Simulation summary

At the PBEsol+SOC level, TiTaW2 (Cmm2) shows a theoretical energy gap of 0.00 eV.
According to PBEsol, YTlSe2 (R-3m, no. 166) (remark: without LO-TO splitting) has a highest phonon wavenumber at q = 0 (without LO–TO splitting) of 197 cm-1.
Experimentally, RuAl (Pm-3m) has a resistivity of 14.3 μΩ cm (polycrystal, 300 K, van der Pauw). At the PBEsol level, B2 ruthenium monoaluminide (Pm-3m, no. 221) shows an electrical resistivity at 300 K of 6.7 μΩ·cm.
At the LDA level, ordered Ta1.5Nb0.5C (P3m1, no. 156) shows a theoretical energy gap of 0.00 eV.
According to HSE06@PBE, YAlN2 (P3m1, no. 156) (at 6 GPa) has a theoretical minimum direct energy gap of 3.860 eV.
Experiment gives Os (P63/mmc) a resistivity of 8.1 μΩ cm (polycrystal, 273 K, handbook value). At the r2SCAN level, Os (P63/mmc) shows an electrical resistivity at 300 K of 7.3 μΩ·cm.
According to GFN1-xTB (tight binding), fcc Ir (Fm-3m) (+3% biaxial strain in the (001) plane, other dimensions held) has a strain-induced change in total energy of 41.10 meV/atom and a mean in-plane stress σ∥ (positive = tensile) of 12.33 GPa.
According to MACE-MPA-0 (machine-learned potential), Ni3CuIn2 (P-6m2, no. 187) has a frequency of the lowest Γ-point optical mode (negative values denote imaginary frequencies) of 47.79 cm-1.
According to WC, SrGe4 (I4/mmm) (remark: doubtful) has an electronic density of states near the Fermi level (within about 0.2 eV) of 0.379 states/eV per atom.
At the LDA level, Ti2Cd (I4/mmm) shows an electronic density of states near the Fermi level (within about 0.2 eV) of 0.663 states/eV per atom.
At the PBE level, delafossite PtCoO2 (remark: doubtful) shows an electronic density of states near the Fermi level (within about 0.2 eV) of 0.158 states/eV per atom and a mean magnitude of the group velocity on the Fermi surface of 6.498 10⁵ m/s.
At the PBE+D3(BJ) level, SrGaSiH (P3m1, no. 156) (-2% biaxial strain in the (0001) plane) shows a me* of 0.30 m₀.
According to PBEsol, zinc-blende SiGe (F-43m) (-2.4% biaxial strain in the (001) plane, other dimensions held) has a frequency of the lowest Γ-point optical mode (negative values denote imaginary frequencies) of 428.8 cm-1.
According to PBEsol, A15 V3Ir (Pm-3n) has an electrical resistivity at 300 K of 23.9 μΩ·cm.
Measurements on LaB6 (Pm-3m) at ambient pressure find an electron–phonon coupling constant of 0.33 (by McMillan's formula, from superconducting transition temperature). According to r2SCAN, lanthanum hexaboride (LaB6) (Pm-3m, no. 221) (at 2.5 GPa) has an EPC constant λ of 0.218 and a conduction-electron mean free path at 300 K of 25.48 nm.
According to PET-OMAD-S (machine-learned potential), indium trifluoride (InF3) (R-3c, no. 167) has a bulk modulus B0 of 18 GPa.
According to LDA, VFeP (F-43m) (remark: doubtful: the gap is so narrow that the bands may be inverted) has a directionally averaged hole effective mass (harmonic mean) of 0.991 m₀.
At the PBE level, HfTaC2 (P-3m1, no. 164) shows a cell volume per atom of 12.3 Å³ per atom.
According to HSE06@PBE, KSnAs (P63mc, no. 186) has a theoretical minimum direct energy gap of 0.836 eV.
According to AM05, hcp elemental cadmium (remark: doubtful) has a mean magnitude of the group velocity on the Fermi surface of 12.10 10⁵ m/s.
At the LDA level, LuNbO4 (I41/amd) shows a cell volume per atom of 13.4 Å³ per atom.
In the lab, unstrained Si (diamond cubic, Fd-3m) shows a thermal conductivity of 150 W/(m K) (300 K). At the PBEsol level, hexagonal diamond Si (P63/mmc) (+0.8% uniaxial strain along [11-20]) (remark: doubtful) shows a lattice thermal conductivity κL along c at 300 K of 82.92 W/(m·K).
When Zn (P63/mmc) is measured, the volume is 15.21 Å³/atom (diffraction). According to MACE-MPA-0 (machine-learned potential), hcp Zn (P63/mmc) has a cell volume per atom of 15.2 Å³ per atom.
According to PBE, L12 ScAl3 (Pm-3m) has a cell volume per atom of 17.3 Å³ per atom.